First-principles data

Ba3HfTi2O9 (Amm2), -1% uniaxial strain along [001] by GGA-PBE (remark: doubtful) → hole effective mass mh* harmonically averaged over directions 1.345 m₀
rock-salt cesium fluoride (Fm-3m, #225), +3% biaxial strain in the (001) plane, other dimensions held by GGA-PBEsol → frequency of the lowest Γ-point optical mode (negative values denote imaginary frequencies) 79.37 cm^-1
cubic perovskite lead zirconate, started as Pm-3m by GGA-PBE → VRH shear modulus G 77.60 GPa, VRH Young's modulus 199.7 GPa, energy relative to the I4/m phase 12.92 meV per atom, Poisson's ratio (Voigt–Reuss–Hill average) 0.287, isotropic aggregate VP 5.753 km s⁻¹
BaSc2HfO6 (P4/mmm, #123) by HSE → calculated Eg^dir 3.028 eV
Ti2N2O (Cmc21) by GGA-PBEsol → CBM effective mass 0.92 m₀
LiPdGa2 (Fm-3m), at 10 GPa by MS2 → volume 13 Å3/atom; vs measured: LiPdGa2 (Fm-3m) at ambient pressure: volume = 13.87 Å³/atom (diffraction)
ZrO2 (C2/m) by r²SCAN → a-axis lattice constant 13.27 Å, cell length b 3.987 Å, unit-cell edge length c 7.063 Å, volumetric mass density 4.584 g/cc, mean NN distance 2.008 Å, conventional unit-cell parameter β 107.2 °; vs measured: ZrO2 (phase not stated): density = 5.76 g/cm³
InBP2 (P-4m2, #115), +3% biaxial strain in the (001) plane, other dimensions held by PBE+D4 → calculated Eg^dir 0.456 eV
hafnium nitride (P63/mmc, #194), at 10 GPa by DFT-LDA → density of states within about 0.2 eV of the Fermi energy 0.245 states/eV per atom
Ba2MnFeO6 (P4/mmm, #123), +3% biaxial strain in the (001) plane, other dimensions held by r²SCAN → density of states within about 0.2 eV of the Fermi energy 0.157 states/eV per atom, spin polarisation in the vicinity of the Fermi level 43.61 %, largest local spin magnetic moment μ_spin 3.166 Bohr magnetons
AsNbO4 (P-4m2, #115), on the lattice of SbNbO4 by DFT-LDA → density of states within about 0.2 eV of the Fermi energy 0.054 states/eV per atom
dicopper tin trisulfide (Cm, #8), +1% uniaxial strain along [100] by r²SCAN → longest S–neighbour distance in the first coordination sphere 2.524 Å, mean transverse normal strain -0.370 %
InGa2N3 (I-4m2), -1% biaxial strain in the (001) plane by GGA-PBEsol → volume 13 Å3/atom
aluminum nitride, ultrathin sheet by revPBE+D3(BJ) → valence band maximum below the vacuum level 5.2 eV
ordered Sn0.5Si0.5O2 (P-6m2, #187), on the lattice of GeSiO4 by r²SCAN → CBM effective mass 0.64 m₀
hexagonal close-packed molybdenum by WC (remark: doubtful: it includes the strain energy of another functional's geometry) → energy relative to bcc 446.9 meV per atom
Sn3Si4Ge7 (Cm, #8) by GGA-PBEsol → calculated band gap 0.0 eV
TiVO4 (I-4m2, #119), +2.25% shear strain between [110] and [001] by DFT-LDA → density of states within about 0.2 eV of the Fermi energy 0.566 states/eV per atom, spin polarisation in the vicinity of the Fermi level 86.10 %, largest local spin magnetic moment μ_spin 0.826 Bohr magnetons, E_strained − E_unstrained 0.862 meV per atom, shearing stress 1.138 GPa
ordered W0.125Mo0.875 (P2/m, #10) by GGA-PBEsol → density of states within about 0.2 eV of the Fermi energy 0.631 states/eV per atom
chromium sulfide bromide (Pmmn, #59), at 2 GPa by DFT-LDA → largest local spin magnetic moment μ_spin 2.650 Bohr magnetons; vs measured: CrSBr (orthorhombic FeOCl-type, Pmmn) at ambient pressure: ordered moment = 3.09 μB (for Cr, 1.8 K, neutron powder diffraction)
ordered Ge1.5Si1.5N4 (Pm, #6), +1.6% biaxial strain in the (010) plane, other dimensions held by HSE06@PBE → calculated band gap 4.5 eV
Sc4Al3N7 (R3m, #160) by SCAN → hole effective mass mh* harmonically averaged over directions 0.455 m₀
ordered Hg0.25Zn0.75S0.875Se0.125 (P3m1, #156), +2% biaxial strain in the (11-20) plane by GGA-PBE → a-axis lattice constant 3.997 Å, unit-cell edge length c 26.68 Å, volumetric mass density 5.028 g/cc, mean NN distance 2.409 Å, shortest S nearest-neighbour distance 2.371 Å, longest S–neighbour distance in the first coordination sphere 2.586 Å
ScGe2SbSe5 (P3m1, #156) by HSE → calculated Eg^dir 0.991 eV
AgAl (P-3m1, #164) by rev-vdW-DF2 → volume 17 Å3/atom; vs measured: AgAl (R-3m): volume = 17.18 Å³/atom (diffraction)
Cs3SbAsI9 (P3m1, #156) by PBE+D3(BJ) → ΔHf -1.4 eV/atom
AgAu3 (Pm-3m, #221), on the lattice of CuAu3 by PET-OMat-S (machine-learned potential) → B0 192 GPa
geikielite (magnesium titanate), at 2.5 GPa by rigid-ion Morse (force field) → volume 10 Å3/atom; vs measured: MgTiO3 (R-3) at ambient pressure: volume = 10.25 Å³/atom (diffraction)
ordered Sn0.2Si0.8C (Cm, #8) by PET-MAD-S 1.6 (machine-learned potential) → frequency of the lowest Γ-point optical mode (negative values denote imaginary frequencies) 157.5 cm^-1
Sc5InN6 (C2/m, #12), +3% biaxial strain in the (001) plane by GGA-PBEsol → a-axis lattice constant 16.98 Å, cell length b 3.283 Å, unit-cell edge length c 5.453 Å, volumetric mass density 4.945 g/cc, mean NN distance 2.203 Å, shortest Sc nearest-neighbour distance 2.175 Å
ZrMoS5 (Pm), at 6 GPa by GGA-PBE → volumetric mass density 3.941 g/cc, mean NN distance 2.327 Å, shortest Mo nearest-neighbour distance 2.179 Å, longest Mo–neighbour distance in the first coordination sphere 2.636 Å, dilatation ΔV/V -14.16 %
ordered SnS0.5Se0.5 (R-3m, #166), -1.5% biaxial strain in the (11-20) plane, other dimensions held by GGA-PBE → frequency of the lowest Γ-point optical mode (negative values denote imaginary frequencies) 29.52 cm^-1